Li₈TeO₃ (Pm3̄m, #221) / PET-MAD-S 1.6 (machine-learned potential) / atomic volume 11.5 Å^3/atom
L12 LaSn3 (Pm-3m) / PBEsol / atomic volume 26.5 Å^3/atom; vs measured: volume = 27.34 Å³/atom (diffraction)
chalcopyrite CGSe (I4̄2d, #122) / LDA / atomic volume 21.0 Å^3/atom; vs measured: volume = 21.76 Å³/atom (293 K, diffraction)
InAlN2 (R3m), +3% biaxial strain in the (0001) plane / PBEsol / atomic volume 13.5 Å^3/atom
Heusler ScPd2In (Fm-3m) / MS2 / atomic volume 17.2 Å^3/atom
Zn₂CdSeTe₂ (I4̄m2, #119) / PET-OMat-S+D3(BJ) (machine-learned potential) / atomic volume 28.2 Å^3/atom
zincblende boron monophosphide, (001) in-plane biaxial strain of -3% / WC / atomic volume 11.3 Å^3/atom; vs measured: unstrained BP (F-43m): volume = 11.68 Å³/atom (diffraction)
ordered Sn₀.₂₅Si₀.₇₅ (P3m1, #156) / WC / atomic volume 23.3 Å^3/atom
rocksalt sodium bromide (Fm3̄m, #225) / PBEsol / atomic volume 25.9 Å^3/atom; vs measured: volume = 26.65 Å³/atom (305 K, diffraction)
iridium(IV) oxide (P4₂/mnm, #136), (001) in-plane biaxial strain of +1.2% / PBE / atomic volume 11.0 Å^3/atom; vs measured: unstrained IrO2 (P42/mnm): volume = 10.68 Å³/atom (diffraction)
B2 ZnAu (Pm3̄m, #221), (001) in-plane biaxial strain of +1.6% / PBEsol / atomic volume 15.4 Å^3/atom; vs measured: unstrained ZnAu (Pm-3m): volume = 15.58 Å³/atom (diffraction)
muriate of potash / PBE / atomic volume 32.5 Å^3/atom; vs measured: volume = 30.94 Å³/atom (diffraction)
germanium(II) sulfide (R3m, #160) / r2SCAN (remark: doubtful: it relaxed to a cell whose proportions differ from the given one's by over 8%) / atomic volume 21.3 Å^3/atom; vs measured: GeS (Pnma): volume = 20.48 Å³/atom (diffraction)
rocksalt indium(II) telluride / vdW-DF-C09 / atomic volume 30.1 Å^3/atom; vs measured: volume = 29.22 Å³/atom (diffraction)
Hf3SiN4 (Pm-3m) / PET-OMat-S (machine-learned potential) / atomic volume 11.5 Å^3/atom
bcc elemental rubidium, at a pressure of 4 GPa / r2SCAN / atomic volume 54.1 Å^3/atom; vs measured: Rb (Im-3m) at ambient pressure: volume = 88.37 Å³/atom (77 K, diffraction)